Pd2Cu10AgAu11(001) (space group P4/mmm, no. 123), slab: large; RPBE; adsorption energy of O by RPBE 2.73 eV; adsorption energy of OOH by RPBE 4.28 eV; adsorption energy of O less that of OOH by RPBE -1.55 eV
Hf4Ru5Si (space group R-3m, no. 166); r²SCAN; volume 16.0 Å³/atom
Dy2MgGeO6 (space group P2_1/c, no. 14); HSE06; formation energy -2.99 eV/atom
Sr10Ca2Ga4Al10O32Te (space group I-4, no. 82); r²SCAN; density 3.75 g/cm³; energy above competing phases 23 meV/atom; cohesive energy 5.79 eV/atom
Rb2Sr3Cl8 (space group C2/m, no. 12); r2SCAN+rVV10; bulk modulus 16 GPa
Ca3Zr4O4(01-14) (space group P-3m1, no. 164); r²SCAN; work function 2.29 eV
Na2Sr4CuZn3AlSi5 (space group R3m, no. 160); r2SCAN+rVV10; formation energy -0.37 eV/atom
La2Se3 (space group Pnma, no. 62); HSE06; calculated band gap 1.13 eV; vs measured: La2Se3 (I-43d): band gap = 2.3 eV
tetragonal CaTiO3 (space group I4/mcm); HSE06; calculated band gap 3.87 eV; vs measured: CaTiO3 (orthorhombic, Pnma): band gap = 3.6 eV
GdIn7Se19S(001) (space group P2_1, no. 4); r²SCAN; surface energy 0.14 J/m2
TlVCl3 (space group P6_3/mmc, no. 194); r2SCAN+rVV10; density 5.00 g/cm³; energy above competing phases -26 meV/atom; cohesive energy 3.82 eV/atom
ordered Hg0.25Zn0.75O (space group Pmn2_1, no. 31); r²SCAN; bulk modulus 134 GPa
RbY7Te20 (space group P-1, no. 2); r2SCAN+rVV10; volume 31.2 Å³/atom
CoZrO4 (space group P2/c, no. 13), neutral O vacancy, O-rich conditions; r²SCAN; formation energy 1.50 eV
KYZrO4 (space group Pbcm, no. 57); r²SCAN; density 4.44 g/cm³; energy above competing phases 38 meV/atom; cohesive energy 6.47 eV/atom
scheelite-type NaReO4; r2SCAN+rVV10; shear modulus 19 GPa; Young's modulus 50 GPa
K2NiF4-type Sr2TiO4, gap: HSE06, wavelength: 589, thickness: 500; r2SCAN with independent particles and HSE06's gap; absorption coefficient at 589 nm 0.00 per μm; limiting solar efficiency of a film 500 nm thick 0.2 %; electronic permittivity by independent particles 4.21; Abbe number 24.1; vs measured: electronic permittivity = 4.5 (powder, infrared reflectivity fit)
Na2ZnNiO4 (space group P2/c, no. 13); r2SCAN+U; formation energy -1.43 eV/atom
LaN (space group P4/nmm, no. 129); vdW-DF3-opt2; volume 18.4 Å³/atom; vs measured: LaN (Fm-3m): volume = 18.30 Å³/atom (diffraction)
NaAgBeSiS4 (space group C222_1, no. 20); r²SCAN; bulk modulus 53 GPa
CrV2Te3(11-20) (space group P6_322, no. 182), slab: large; RPBE; adsorption energy of H by RPBE -0.10 eV
CoB(210) (space group Pnma, no. 62); RPBE; adsorption energy of whole NH3 in RPBE -0.66 eV
Zr12PdC8Sb8 (space group R-3m, no. 166); r²SCAN; bulk modulus 94 GPa
K3Ir9In3Sn8 (space group R32, no. 155); r²SCAN; formation energy -0.21 eV/atom
Al16Ti7MoO40 (space group Pmm2); HSE06 (remark: the magnetic order is undecided); largest atomic moment 0.99 μB; magnetisation 0.04 T
MgFe5O9 (space group P-1, no. 2); r2SCAN+U; formation energy -1.79 eV/atom
K2Ca(HF2)4 (space group P4/nnc, no. 126); r²SCAN; density 2.46 g/cm³; energy above competing phases 13 meV/atom; cohesive energy 3.94 eV/atom
Tl2TiO3 (space group Pnma), (001) surface; r²SCAN (remark: perhaps lowered by a distortion); surface energy 0.26 J/m2
beta-B2O3; HSE06; net magnetic moment 0.00 μB/atom
PbV2O7 (space group P-31c, no. 163); r²SCAN; bulk modulus 28 GPa
Y12RuTa3O28 (space group P2, no. 3); r²SCAN; shear modulus 86 GPa; Young's modulus 217 GPa
Ag16Mg7PdSi8Se32 (space group Cm, no. 8); HSEsol; net magnetic moment 0.00 μB/atom